First-principles data

OV⁰ defect in cubic SiC at a strain of (+1.5, +1.5, −1)% / our DFT code (r²SCAN) / zero-phonon line: 1.294 eV / radiative lifetime (τ_r): 28.1 ns / permanent dipole moment change Δμ_z: -1.56 D
NaMgSbO4 [Pc] / r2SCAN meta-GGA / computed E_gap: 3.29 eV
Si: silicon with 1 B and 2 O added, and 2 Si removed, in charge state −1, structure 7a01de / our DFT code (PBEsol) / energy relative to the starting structure: 0.19 eV
BiPb2F7 [Imm2] / r2SCAN meta-GGA / ρ: 8.25 g cm⁻³ / signed distance to the hull of all other phases (positive above): 69 meV/atom / cohesive energy per atom: 3.94 eV atom⁻¹
boron thiophosphate [I-4], Be-on-B substitution (Be_{B}) / the study of a defect (r²SCAN+rVV10, against HSE06's band edges, with one trapped carrier's self-interaction removed) / defect formation energy at mid-gap under the most favorable growth conditions: 0.05 eV
MoC on the HfO2/SiO2 bilayer dielectric (2.5 nm/0.7 nm) with 1 niobium atom(s) at the contact plane and 2 scandium atom(s) at the cap plane / VASP (PBE) / V_th: 0.159 V / log10 of the gate leakage J_leak: -6.37 A/cm² / channel charge density: 7.41 10¹²/cm² / effective metal work function: 4.37 eV
ordered Hg0.5Cd0.5O(11-1) slab [C2/m] / r²SCAN+rVV10 / ionisation energy: 5.48 eV
H3CO–Si(O)(O)–CH2–Si–Br dimer under +1% strain / DFT (PBE) / steric and strain contribution to the energy: 1.25 eV per dimer
SrBaP2O7 [Cmc21] / r²SCAN+rVV10 / signed distance to the hull of all other phases (positive above): 27 meV/atom
HgI2 [C2/m], no spin / rev-vdW-DF2 / volume per atom: 39.7 A^3/atom [measured: HgI2 (P42/nmc): volume = 39.67 Å³/atom (200 K, diffraction)]
BaAl2Te4 [P4/nbm] / the study of doping limits (r²SCAN+rVV10, against HSE06's band edges) / p-type pinning level E_pin − E_VBM: 0.06 eV / n-type dopability limit below the conduction-band minimum (CBM): -0.11 eV
MeSi(NMe2)3 at 400 °C / B3LYP-D3(BJ) / energy of reaction on the oxide: -0.87 eV